formula & symmetry & case & experimental value & functional & remark & result \\
\hline
InFeCrO4 & R3m & - & - & MS2 & doubtful: it includes the strain energy of another functional's geometry & ΔE$_f$ -1.64 eV/atom \\
Al$_4$P$_3$As & Amm2 & - & - & PBE0 & - & calculated energy band gap 2.72 eV \\
CuPt-ordered InGaP$_2$ & - & - & - & PET-OMat-S (machine-learned potential) & - & mean atomic volume 23.6 Å3/atom \\
IrCo & R-3m & -1.2% uniaxial strain along [0001] & - & PBE & - & net magnetic moment μ 0.00 μB per atom \\
NbRu & P$\bar{6}$m2 & - & - & PBE & - & density of electronic states g(E) within roughly 0.2 eV on either side of the Fermi level 1.185 states/eV per atom; mean Fermi velocity ⟨v$_F$⟩ 4.026 10⁵ m/s \\
CSi3 & P-4m2 & - & - & PBEsol & - & density of electronic states g(E) within roughly 0.2 eV on either side of the Fermi level 0.151 states/eV per atom; mean Fermi velocity ⟨v$_F$⟩ 4.039 10⁵ m/s \\
Al$_2$Sn$_2$O$_7$ & C2/m & - & - & r2SCAN & - & conduction-band effective mass 0.33 mₑ \\
HfO2 & P42/nmc & +1.5% biaxial strain in the (001) plane & unstrained HfO2 (monoclinic, P21/c): smallest direct gap = 5.61 eV (powder, 300 K, diffuse reflectance) & PBE & - & calculated minimum direct band gap 4.390 eV \\
CsCl-type nickel monoaluminide & - & under biaxial strain of -2% in the (110) plane & unstrained NiAl (Pm-3m): volume = 11.96 Å³/atom (diffraction) & EAM (force field) & - & mean atomic volume 11.1 Å3/atom \\
Li$_2$H$_2$SeO$_5$ & P2$_1$ & -1.6% uniaxial strain parallel to [001] & - & PBEsol & - & conduction-band effective mass 0.76 mₑ \\
calcite-type gallium orthoborate & - & - & - & LDA & - & minimum optical phonon frequency ω$_{min}$ at the Γ point (imaginary modes negative) 221.7 cm^-1 \\
InAl$_5$N$_6$ & R32 & - & - & revPBE & - & mean atomic volume 11.0 Å3/atom \\